Hf2TiSiC4 in P3m1 by PET-MAD-S 1.6 (machine-learned potential) -> E_form -0.29 eV per atom
cubic Fe7Pd in #229 by SevenNet-0 (machine-learned potential) (remark: without LO-TO splitting) -> highest optical phonon frequency at Γ 333 1/cm
monoclinic ordered InP0.4As0.6 in #8 by r2SCAN0 -> theoretical lowest direct band-gap energy E_dir 1.666 eV [measured: InP0.4As0.6 (alloy, F-43m): band gap = 0.79 eV (film, 77 K, photoluminescence)]
tetragonal ordered Sc0.5Al0.5N in #123 by LDA -> theoretical lowest direct band-gap energy E_dir 0.491 eV
wurtzite cadmium oxide, +4.5% biaxial strain in the (10-10) plane by HSE06 -> theoretical Eg 1.00 eV [measured: unstrained CdO (rocksalt, Fm-3m): band gap = 0.84 eV (300 K, indirect)]
rhombohedral NiCrF6 in #148 by PBEsol (remark: not the ground state) -> net magnetic moment μ 0.50 μB/atom
rhombohedral NaAsS2 in #166 by RPA@r2SCAN (remark: doubtful: it includes the strain energy of another functional's geometry) -> E_form -0.67 eV per atom
rhombohedral RbCeS2 in #166, +2.4% uniaxial strain along [1-100] by optB86b-vdW -> largest atomic spin magnetic moment 0.961 μ_B, strain energy 2.908 meV atom⁻¹, σ_uniaxial (tensile > 0) 1.449 GPa
L10-ordered IrMn, +1.5% uniaxial strain along [001] by HSE06 -> average volume per atom 14.5 Å³/atom [measured: unstrained IrMn (P4/mmm): volume = 13.53 Å³/atom (diffraction)]
YCuSn in P63mc, on the lattice of YAuSn by PBEsol -> lowest optical-branch frequency at the BZ center (negative for an imaginary mode) 85.95 1/cm
orthorhombic TiW2Pt in #40 by optB88-vdW -> E_form -0.28 eV per atom
monoclinic Mg3CuS3Se in #8 by PET-MAD-S 1.6 (machine-learned potential) -> E_form -1.20 eV per atom
tetragonal Bi3O4Cl in #123, on the lattice of Bi3O4Br by LDA -> lowest optical-branch frequency at the BZ center (negative for an imaginary mode) 53.05 1/cm, ε∞ (isotropic average) 6.328, static refractive index n(0) averaged over directions 2.515, birefringence Δn (ne − no) -0.163
orthorhombic gallium monochloride in #63, +0.8% uniaxial strain along [001] by r2SCAN+D3(BJ) (remark: doubtful: it relaxed to a cell whose proportions differ from the given one's by over 8%) -> lowest optical-branch frequency at the BZ center (negative for an imaginary mode) 61.02 1/cm
LiNbO3-type zinc metatitanate, -3% uniaxial strain along [0001] by r2SCAN -> average volume per atom 10.1 Å³/atom
monoclinic Ba2CaPbSe4 in #10 by PBEsol -> B0 46 GPa
orthorhombic NbW3 in #71 by SevenNet-0 (machine-learned potential) -> B0 296 GPa
tetragonal Y3PdCd2 in #123 by PBEsol -> lowest optical-branch frequency at the BZ center (negative for an imaginary mode) 62.24 1/cm
Li2SrOsO6 in Fm-3m by HSE06 (remark: doubtful) -> CBM effective mass 0.79 mₑ
chalcopyrite MgSiAs2 in I-42d, -3% biaxial strain in the (110) plane by sX-LDA -> theoretical Eg 1.26 eV [measured: unstrained MgSiAs2 (I-42d): band gap = 1.83 eV]
monoclinic SrPd2Sn2 in #12 by MACE-MPA-0 (machine-learned potential) -> E_form -0.72 eV per atom
tetragonal ZrSc7Sb4 in #121 by PET-OMAD-S (machine-learned potential) -> average volume per atom 22.3 Å³/atom
Mg3PI3 in Pm by TASK (remark: doubtful) -> CBM effective mass 0.49 mₑ
orthorhombic Ta3PtN in #47 by HSE06 -> E_form -0.71 eV per atom